formula, symmetry, case, theory, remark, result, measured
Nb2LiNaSe6, R32, -, AM05, -, computed energy gap 0.00 eV, -
SiGe5N8, Pm, -, HSE06@PBE, -, computed energy gap 4.04 eV, -
CuSbTe2, P-4m2, -, PBEsol, -, volume per atom 32.0 Å³/atom, -
Ni2AsBr, P-6m2, -, PBE, -, D(E) averaged from about 0.2 eV below to about 0.2 eV above EF 0.800 states/eV per atom; ⟨vF⟩ 2.881 10⁵ m/s, -
Pb2ZrTiO6, Pmm2, -0.5% biaxial strain in the (001) plane, r²SCAN, -, min. optical phonon freq. at Γ (imag. as negative) 44.13 cm⁻¹, -
BaNi2P2, I4/mmm, -1% biaxial strain in the (001) plane, PBEsol+SOC, -, computed energy gap 0.00 eV, "unstrained BaNi2P2 (I4/mmm): band gap 0 eV (a metal, no gap)"
PtRuNa4Sb4, C2/m, -, r²SCAN, -, D(E) averaged from about 0.2 eV below to about 0.2 eV above EF 0.350 states/eV per atom, -
Co2BeGa, Fm-3m, on the lattice of Co2MnGa, PBE, -, computed energy gap 0.00 eV, -
Zn5Ag5Sr2, P6mm, -, PET-OMat-S (machine-learned potential), without LO-TO splitting, top zone-centre optical mode 199 cm⁻¹, -
MgZn2-type Al2Hf, -, "under biaxial strain of +1.6% in the (0001) plane, other dimensions fixed", r2SCAN+rVV10, -, computed energy gap 0.00 eV, -
GeCO4, Cc, -, PBE0@PBE, -, computed energy gap 7.10 eV, -
Pb2W, P6_222, -, PBEsol, -, D(E) averaged from about 0.2 eV below to about 0.2 eV above EF 0.627 states/eV per atom; Hill shear modulus 38.24 GPa; Hill Young's modulus EH 102.7 GPa; c11 145.8 GPa; c12 73.38 GPa; c13 89.92 GPa, -
ZnPd2Ti, P4/mmm, "(001) biaxial strain, ε = +3%", RPBE, -, volume per atom 16.3 Å³/atom, -
Ag3Na3Tl2Se4, Cm, -, RPBE, doubtful, me* 0.57 m_e, -
ZrV4N5, Immm, +1.2% uniaxial strain along [100], GFN1-xTB (tight binding), -, volume per atom 8.6 Å³/atom, -
TiS3, -, sheet, r²SCAN, -, electron affinity χ 5.05 eV, -
elemental ruthenium, Im-3m, -, AM05, doubtful: the cell is unstable against strain in DFT, c11 60.73 GPa; c12 447.1 GPa; c44 197.9 GPa, -
Hg5CdS6, Pm, -, PET-OMat-S (machine-learned potential), -, volume per atom 26.8 Å³/atom, -
PdTeSe, P3m1, -, PET-MAD-S 1.6 (machine-learned potential), doubtful: it includes the strain energy of another functional's geometry, formation energy from the elements -0.32 eV per atom, -
MoSSe, P3m1, "(0001) biaxial strain, ε = +3%", HSE06@PBE, -, computed energy gap 0.62 eV, "MoSSe (P3m1): optical gap 1.78 eV (film, 1 layer, 0 K, photoluminescence of the neutral exciton)"
Sc3YLu2O9, P3m1, "under biaxial strain of +3% in the (0001) plane, other dimensions fixed", PET-MAD-S 1.6 (machine-learned potential), -, elastic strain energy 26.46 meV/atom; mean biaxial stress (tension positive) 10.99 GPa, -
zinc metagermanate, C2/c, [001] axis strained uniaxially by +1.2%, PET-OMat-S (machine-learned potential), -, "elastic strain energy 0.394 meV/atom; σ (uniaxial, tension positive) 0.944 GPa", -
WReS4, P-6m2, at 1.5 GPa, rev-vdW-DF2, -, (V − V0)/V0 -3.286 %, -
MnSe, P4/nmm, on the lattice of FeSe, rev-vdW-DF2, -, D(E) averaged from about 0.2 eV below to about 0.2 eV above EF 0.539 states/eV per atom; ⟨vF⟩ 2.889 10⁵ m/s; spin polarization ratio near the Fermi energy 6.60 %; maximum site-projected spin moment 1.489 μ_B; direction-averaged Drude plasma frequency 2.800 eV; intraband plasma frequency ωp (E ∥ ab) 3.357 eV, -
HfO2, P42/nmc, +1.2% uniaxial strain along [001], HSE06@PBE, -, computed energy gap 6.44 eV, unstrained HfO2 (phase not stated): band gap 5.8 eV (approximate value)
Sb2S3, -, "sheet, +2% uniaxial strain in its plane, at right angles to a shortest lattice vector", r²SCAN, -, electron affinity χ 4.03 eV, -
MoWN2, P3m1, "(10-10) biaxial strain, ε = -1%", PET-MAD-S 1.6 (machine-learned potential), -, volume per atom 11.7 Å³/atom, -
BiSbS3, Cm, -, PBE+D3(BJ), -, "computed direct gap Eg,dir 0.655 eV", -
TiCoIrAl, Pmmm, -, MACE-MPA-0 (machine-learned potential), without LO-TO splitting, top zone-centre optical mode 345 cm⁻¹, -
B2 ZnY, Pm-3m, -, BLYP, -, D(E) averaged from about 0.2 eV below to about 0.2 eV above EF 1.173 states/eV per atom; ⟨vF⟩ 2.968 10⁵ m/s, -
CrVSe2, C2/m, [010] axis strained uniaxially by -2.4%, PBE, -, "D(E) averaged from about 0.4 eV below to about 0.4 eV above EF 0.658 states/eV per atom; maximum site-projected spin moment 3.403 μ_B; elastic strain energy 3.129 meV/atom; σ (uniaxial, tension positive) -2.087 GPa", -
thallium thiogallate, -, "two-dimensional structure, in the TlGaSe2 lattice", r²SCAN, doubtful, electron affinity χ 4.81 eV, -